DFT results

## LiInBr2 in P4/mmm
AM05 results
me*: 0.33 m_0

## Sr₂ZrSnO₆ in C2/m, #12
DFT (PBE) results
mean atomic volume: 14.0 Å³/atom

## In₂GaAlS₆ in P6̄m2, #187, under 1.5 GPa pressure
DFT (PBEsol) results
remark: doubtful
harmonic average of the effective mass of holes over crystal directions: 0.789 m_0

## NbPF in P6̄m2, #187
rev-vdW-DF2 results
remark: doubtful
DOS within ~0.2 eV of EF: 0.430 states/eV per atom

## Zr3GeO8 in P-43m
MACE-MPA-0 (machine-learned potential) results
E_form: -3.11 eV per atom

## CoPtAl in F4̄3m, #216
DFT (PBEsol) results
density: 9.831 g/cm3
average distance from each atom to its closest neighbor: 2.489 angstrom
lattice constant a: 5.747 angstrom
average Pt-site bond length (8 nearest neighbors): 2.489 angstrom

## SnSi₇ in R3m, #160
DFT (PBEsol) results
lattice constant a: 3.932 angstrom
length of lattice vector c: 38.73 angstrom
density: 3.029 g/cm3
average distance from each atom to its closest neighbor: 2.373 angstrom

## InAl3Sb2As2 in Amm2
DFT (PBE) results
mean atomic volume: 28.1 Å³/atom

## Gd₂WBC in P4₂/mnm, #136
PBE+U results
net magnetic moment μ: 2.88 μ_B/atom

## Nb₂CO in R3̄m, #166, +2% [11̄00] uniaxial strain, lateral dimensions fixed
DFT (PBEsol) results
DOS within ~0.2 eV of EF: 0.306 states/eV per atom
average Fermi velocity: 7.050 10⁵ m/s
energy relative to the unstrained structure: 5.611 meV per atom
σ_uniaxial (tensile > 0): 7.973 GPa

## La2Cl3I3 in Amm2, +1.5% uniaxial strain along [100], other dimensions held
HSEsol results
calculated Eg^dir: 2.781 eV

## Hf₂CSn MAX phase
SCAN results
DOS within ~0.2 eV of EF: 0.349 states/eV per atom

## TiSiC₂ in P3m1, #156, ordered, space group P3m1, 25% unlike pairs
DFT (PBEsol) results
relative energy E_rel (reference: P63mc ordering): -35.27 meV per atom

## In₃AlAs₃Bi in R3m, #160
PET-OMat-S (machine-learned potential) results
C44: 15.75 GPa
Poisson's ratio νH in the Hill approximation: 0.317
isotropic aggregate VP: 3.535 km s⁻¹
isotropic aggregate VS: 1.828 km s⁻¹
ΘD (elastic): 195.2 K

## NbCrAlC in P6₃mc, #186
DFT (PBE) results
calculated energy gap: 0.00 eV

## VSeO₄ in P2₁/c, #14, spin polarisation off
r2SCAN meta-GGA results
b-axis length: 10.08 angstrom
length of lattice vector c: 7.748 angstrom
density: 4.233 g/cm3
average distance from each atom to its closest neighbor: 1.682 angstrom
experiment: VSeO4 (P21/c): a = 4.017, b = 9.788, c = 8.001 Å (on the paper's own axes)